Simulation summary

Formula & Space group & System & Functional & Remark & Result & measured \\
\hline
SnPo & F-43m & - & mTASK & - & theoretical smallest direct gap 1.072 eV & - \\
ZnCN2 & R-3m & (11-20) surface, 9.7 Å film & mBEEF & - & theoretical smallest direct gap 2.905 eV & - \\
celestine (SrSO$_4$) & Pnma & - & hybrid DFT (HSE06) & - & theoretical smallest direct gap 8.113 eV & - \\
InLi$_2$RbCl$_6$ & R-3 & - & hybrid DFT (HSE06) & - & theoretical smallest direct gap 5.478 eV & - \\
Mg$_3$SSe$_2$ (100) & Immm & 7.6-Å-thick slab & DFT (LDA) & - & theoretical smallest direct gap 1.361 eV & - \\
CaSiN$_2$ (110) & I-42d & 9.2-Å-thick slab & hybrid DFT (HSE06) & - & theoretical smallest direct gap 3.874 eV & bulk CaSiN2 (orthorhombic, Pbca): optical gap = 4.16 eV (powder, diffuse reflection spectrum) \\
La$_2$S$_3$ (010) & C2/m & 18.9-Å-thick slab & hybrid DFT (HSE06) & - & theoretical smallest direct gap 3.115 eV & bulk La2S3 (γ, Th3P4-defect structure, I-43d): optical gap = 2.8 eV \\
CdKAs (100) & P4/nmm & 11.3-Å-thick slab & GLLB-SC & - & theoretical smallest direct gap 1.188 eV & - \\
Zn$_2$MgSSe$_2$ & P3m1 & - & HSEsol & - & theoretical smallest direct gap 2.434 eV & - \\
Zr$_2$Sc$_2$O$_7$ (010) & C2/m & 8.9-Å-thick slab & optB88-vdW & - & theoretical smallest direct gap 3.913 eV & - \\
BeCdO2 & I-42d & - & DFT (LDA) & - & theoretical smallest direct gap 1.512 eV & - \\
Zn$_3$MgO$_4$ (100) & I4/mmm & 10.6-Å-thick slab & r²SCAN+D4 & - & theoretical smallest direct gap 2.184 eV & Zn3MgO4 (alloy, P63mc): band gap = 3.83 eV (film, optical absorption) \\
TlCaSbCl$_6$ (11-20) & P312 & 14.0-Å-thick slab & hybrid DFT (HSE06) & - & theoretical smallest direct gap 4.019 eV & - \\
Si2CSn & Fmm2 & - & hybrid DFT (HSE06) & - & theoretical smallest direct gap 0.468 eV; hole mass (harmonic mean over directions) 0.271 m_e & - \\
SrPb2Te3 & P-3m1 & - & HISS & - & theoretical smallest direct gap 1.869 eV; hole mass (harmonic mean over directions) 0.259 m_e & - \\
LiH$_2$N & C2/c & 2D sheet, 1 monolayer & HISS & - & theoretical smallest direct gap 4.788 eV; hole mass (harmonic mean over directions) 1.119 m_e & - \\
Pb$_5$SSe$_3$Te & I4mm & - & hybrid DFT (HSE06) & - & theoretical smallest direct gap 0.860 eV & - \\
ScYCTe (11-20) & P6$_3$mc & 7.3-Å-thick slab & DFT (r2SCAN) & - & theoretical smallest direct gap 1.715 eV & - \\
YTaN2O & Pmc21 & - & HSEsol & - & theoretical smallest direct gap 3.741 eV; hole mass (harmonic mean over directions) 0.858 m_e & YTaN2O (alloy, Pnma): band gap = 2.1 eV (diffuse reflectance) \\
anti-K2NiF4-type K$_4$OBr$_2$ (100) & - & 10.2-Å-thick slab & HSEsol+SOC & - & theoretical smallest direct gap 2.246 eV & - \\
Sc$_2$Se$_3$ (001) & Fddd & 5.7-Å-thick slab & DFT-PBEsol & - & theoretical smallest direct gap 1.064 eV & bulk Sc2Se3 (Fddd): band gap = 2.13 eV \\
Ag2ClBr & I-42d & (110) surface, 8.5 Å film & TASK & - & theoretical smallest direct gap 2.700 eV & - \\
baryte (BaSO$_4$) & - & (001)-oriented surface, 10.7-Å-thick slab & hybrid DFT (HSE06) & - & theoretical smallest direct gap 6.796 eV & - \\
TeSe$_5$ (100) & C2 & 21.1-Å-thick slab & HSE06@PBE & - & theoretical smallest direct gap 1.034 eV & - \\
AlInS$_2$ (100) & C2 & 20.0-Å-thick slab & WC & - & theoretical smallest direct gap 1.203 eV & - \\
IrSF & P3m1 & sheet, 2 layers & HSE06+D3(BJ) & - & theoretical smallest direct gap 2.591 eV & - \\
Sn$_2$PbK$_2$Se$_4$ (010) & C2/m & 8.3-Å-thick slab & hybrid DFT (HSE06) & - & theoretical smallest direct gap 2.004 eV & - \\
R-Nb$_2$O$_5$ (010) & - & 9.6-Å-thick slab & HSE03 & - & theoretical smallest direct gap 3.490 eV & bulk Nb2O5 (orthorhombic T-phase, Pbam): band gap = 3.42 eV (powder, UV-vis spectroscopy) \\
β-Ge3N4 & P63/m & (10-10) surface, 13.9 Å film & hybrid DFT (HSE06) & - & theoretical smallest direct gap 3.382 eV & - \\
Ga2Al3Sb5 & I-4m2 & - & hybrid DFT (HSE06) & - & theoretical smallest direct gap 1.473 eV & - \\
RbAlSbH & R3m & (11-20) surface, 17.5 Å film & DFT (LDA) & - & theoretical smallest direct gap 1.410 eV & - \\
Ga$_2$RuCa (100) & Pnma & 7.3-Å-thick slab & hybrid DFT (HSE06) & doubtful & theoretical smallest direct gap 0.211 eV & - \\